tetragonal RuIrNi3Al5 (space group P4mm, No. 99), +2% biaxial strain in the (001) plane by r2SCAN => lattice constant a 3.001 Å, lattice constant c 14.02 Å, density 7.951 g/cm³, mean distance to the nearest neighbour 2.522 Å, shortest distance from Ni to its first shell of neighbours 2.494 Å, longest distance from Ni to its first shell of neighbours 3.001 Å
rhombohedral Y5N (space group R-3m, No. 166), -2.25% uniaxial strain along [1-100] by r2SCAN => lattice constant a 3.487 Å, lattice constant c 44.83 Å, density 4.765 g/cm³, mean distance to the nearest neighbour 2.943 Å, shortest distance from Y to its first shell of neighbours 2.400 Å, longest distance from Y to its first shell of neighbours 3.791 Å
orthorhombic SrS3 (space group Aea2, No. 41), -2.4% biaxial strain in the (001) plane by HSE06 => lattice constant a 6.818 Å, lattice constant b 7.884 Å, lattice constant c 7.452 Å, density 3.048 g/cm³, mean distance to the nearest neighbour 2.288 Å, shortest distance from Sr to its first shell of neighbours 2.977 Å
InAl2P3 (space group C2/m) by r2SCAN => lattice constant a 13.53 Å, lattice constant b 3.942 Å, lattice constant c 11.33 Å, density 3.217 g/cm³, mean distance to the nearest neighbour 2.325 Å, β of the conventional cell 116.6 °
monoclinic HfZrB (space group P2/m, No. 10), -0.8% biaxial strain in the (001) plane by r2SCAN => lattice constant a 5.473 Å, lattice constant b 3.155 Å, lattice constant c 11.52 Å, density 9.483 g/cm³, mean distance to the nearest neighbour 2.472 Å, shortest distance from Zr to its first shell of neighbours 2.516 Å
rhombohedral Ta2W3Mo2 (space group R-3m, No. 166), -1% biaxial strain in the (0001) plane by r2SCAN => lattice constant a 4.462 Å, lattice constant c 19.70 Å, density 16.22 g/cm³, mean distance to the nearest neighbour 2.726 Å, shortest distance from Ta to its first shell of neighbours 2.727 Å, longest distance from Ta to its first shell of neighbours 3.185 Å
IrCo2AgAl4 (space group C2/m), R-3m order by PBEsol => lattice constant a 7.247 Å, lattice constant b 4.167 Å, lattice constant c 7.292 Å, density 8.422 g/cm³, mean distance to the nearest neighbour 2.505 Å
spinel MgTi2O4, -3.6% biaxial strain in the (111) plane by r2SCAN => lattice constant a 8.371 Å, density 4.184 g/cm³, mean distance to the nearest neighbour 1.952 Å, shortest distance from Ti to its first shell of neighbours 2.024 Å, longest distance from Ti to its first shell of neighbours 2.037 Å, strain normal to the (111) plane 3.772 %; vs experiment: unstrained MgTi2O4 (spinel, Fd-3m): a = 8.474 Å (powder), density 4.05 g/cm³ (pycnometry)
orthorhombic Au3Ag2Zn (space group Cmmm, No. 65) by r2SCAN => lattice constant a 4.134 Å, lattice constant c 7.826 Å, density 14.30 g/cm³, mean distance to the nearest neighbour 2.797 Å
orthorhombic Rb2Cu2STe (space group Amm2, No. 38), +3% uniaxial strain along [010] by HSE06 => lattice constant a 5.172 Å, lattice constant b 5.473 Å, lattice constant c 15.31 Å, density 3.507 g/cm³, mean distance to the nearest neighbour 2.648 Å, shortest distance from Te to its first shell of neighbours 2.454 Å
orthorhombic InAl3P3As (space group Pmm2, No. 25) by r2SCAN => lattice constant a 3.976 Å, lattice constant b 3.976 Å, lattice constant c 11.27 Å, density 3.389 g/cm³, mean distance to the nearest neighbour 2.410 Å
PdCuZn4 (space group C2/m) by r2SCAN => lattice constant a 8.664 Å, lattice constant b 3.576 Å, lattice constant c 5.514 Å, density 8.872 g/cm³, mean distance to the nearest neighbour 2.618 Å, β of the conventional cell 109.0 °
tetragonal TiNi5As (space group P4/mmm, No. 123) by r2SCAN => lattice constant a 3.622 Å, lattice constant c 6.537 Å, density 8.059 g/cm³, mean distance to the nearest neighbour 2.402 Å
triclinic C9H5F3MoO3 (space group P1, No. 1), at 4 GPa by r2SCAN+D3(BJ) => lattice constant a 5.949 Å, lattice constant b 6.048 Å, lattice constant c 6.421 Å, density 2.526 g/cm³, mean distance to the nearest neighbour 1.192 Å, shortest distance from H to its first shell of neighbours 1.072 Å; vs experiment: C9H5F3MoO3 (P1): a = 6.453, b = 6.544, c = 6.785 Å (single crystal, 123 K, single-crystal X-ray diffraction, on the paper's own axes)
tetragonal Ca6SiGeO2 (space group P4/mmm, No. 123) by PBEsol => lattice constant a 4.664 Å, lattice constant c 9.327 Å, density 3.055 g/cm³, mean distance to the nearest neighbour 2.524 Å
tetragonal In7P5As2 (space group I-4m2, No. 119) by r2SCAN => lattice constant a 4.218 Å, lattice constant c 41.69 Å, density 4.962 g/cm³, mean distance to the nearest neighbour 2.574 Å
orthorhombic Ca2CoCuN2 (space group Pmmm, No. 47) by r2SCAN => lattice constant a 3.545 Å, lattice constant b 3.704 Å, lattice constant c 6.909 Å, density 4.221 g/cm³, mean distance to the nearest neighbour 2.030 Å
beta-Si3N4 by PBEsol => lattice constant a 7.627 Å, lattice constant c 2.911 Å, density 3.177 g/cm³, mean distance to the nearest neighbour 1.737 Å, shortest distance from N to its first shell of neighbours 1.734 Å, longest distance from N to its first shell of neighbours 1.741 Å; vs experiment: a = 7.608, c = 2.911 Å (β (hP14)), density 3.1 g/cm³ (β, ceramic, hot-pressed)
monoclinic Y2Mn2Ga2B (space group C2/m, No. 12) by r2SCAN => lattice constant a 10.43 Å, lattice constant b 3.754 Å, lattice constant c 7.097 Å, density 6.239 g/cm³, mean distance to the nearest neighbour 2.287 Å, β of the conventional cell 123.0 °
cubic Hf4Ag3AuCu16 (space group P-43m, No. 215), at 3 GPa by r2SCAN => lattice constant a 6.856 Å, density 11.60 g/cm³, mean distance to the nearest neighbour 2.556 Å, shortest distance from Cu to its first shell of neighbours 2.416 Å, longest distance from Cu to its first shell of neighbours 2.440 Å, change in volume -1.758 %
hexagonal LuHI2 (space group P63/mmc, No. 194) by HSE06+D3 => lattice constant a 3.913 Å, mean distance to the nearest neighbour 2.665 Å, shortest distance from I to its first shell of neighbours 3.071 Å, longest distance from I to its first shell of neighbours 3.071 Å
monoclinic CuFeO2 (space group C2/m, No. 12), +1.2% biaxial strain in the (001) plane by PBEsol => lattice constant a 5.347 Å, lattice constant b 2.944 Å, lattice constant c 5.931 Å, density 5.654 g/cm³, mean distance to the nearest neighbour 1.857 Å, shortest distance from O to its first shell of neighbours 1.813 Å; vs experiment: CuFeO2 (C2/m): b = 3.04 Å (4 K, neutron powder diffraction, on the paper's own axes); unstrained CuFeO2 (delafossite, R-3m): density 5.41 g/cm³ (natural mineral)
tetragonal Pt8Ni (space group I4/mmm, No. 139) by PBEsol => lattice constant a 8.232 Å, lattice constant c 3.876 Å, density 20.48 g/cm³, mean distance to the nearest neighbour 2.698 Å
orthorhombic AgCu5Sn2 (space group Pmm2, No. 25) by r2SCAN => lattice constant a 4.331 Å, lattice constant b 5.777 Å, lattice constant c 4.777 Å, density 9.211 g/cm³, mean distance to the nearest neighbour 2.648 Å
hexagonal Zr6PdSe2 (space group P-62m, No. 189) by r2SCAN => lattice constant a 7.524 Å, lattice constant c 3.695 Å, density 7.439 g/cm³, mean distance to the nearest neighbour 2.791 Å
trigonal In2Al4As3Sb3 (space group P3m1, No. 156) by r2SCAN => lattice constant a 4.286 Å, lattice constant c 21.07 Å, density 4.594 g/cm³, mean distance to the nearest neighbour 2.594 Å
rhombohedral TiSe2 (space group R-3m, No. 166), at 2 GPa by r2SCAN+D3(BJ) => lattice constant a 3.498 Å, lattice constant c 19.22 Å, density 5.035 g/cm³, mean distance to the nearest neighbour 2.531 Å, shortest distance from Se to its first shell of neighbours 2.531 Å, longest distance from Se to its first shell of neighbours 2.531 Å; vs experiment: TiSe2 (hexagonal, P-3m1) at ambient pressure: density 5.26 g/cm³
rhombohedral Sn3Ge4S3Se4 (space group R3m, No. 160) by PBEsol => lattice constant a 3.964 Å, lattice constant c 69.41 Å, density 5.585 g/cm³, mean distance to the nearest neighbour 2.746 Å
trigonal ordered Sn0.0625Ge0.8125Si0.125 (space group P3m1, No. 156) by r2SCAN => lattice constant a 4.021 Å, lattice constant c 26.44 Å, density 5.019 g/cm³, mean distance to the nearest neighbour 2.447 Å
tetragonal Ti3RuCoCu (space group I4/mmm, No. 139), +0.75% biaxial strain in the (001) plane by r2SCAN => lattice constant a 4.332 Å, lattice constant c 18.15 Å, density 7.160 g/cm³, mean distance to the nearest neighbour 2.629 Å, shortest distance from Cu to its first shell of neighbours 2.654 Å, longest distance from Cu to its first shell of neighbours 3.063 Å
orthorhombic TiWMoCo (space group Imm2, No. 44), +0.5% uniaxial strain along [010] by PBEsol => lattice constant a 3.120 Å, lattice constant b 4.274 Å, lattice constant c 8.573 Å, density 11.23 g/cm³, mean distance to the nearest neighbour 2.635 Å, shortest distance from W to its first shell of neighbours 2.627 Å
tetragonal LaV2Si2C (space group P4/mmm, No. 123) by r2SCAN => lattice constant a 4.075 Å, lattice constant c 5.582 Å, density 5.534 g/cm³, mean distance to the nearest neighbour 2.327 Å, shortest distance from La to its first shell of neighbours 2.791 Å, longest distance from La to its first shell of neighbours 3.456 Å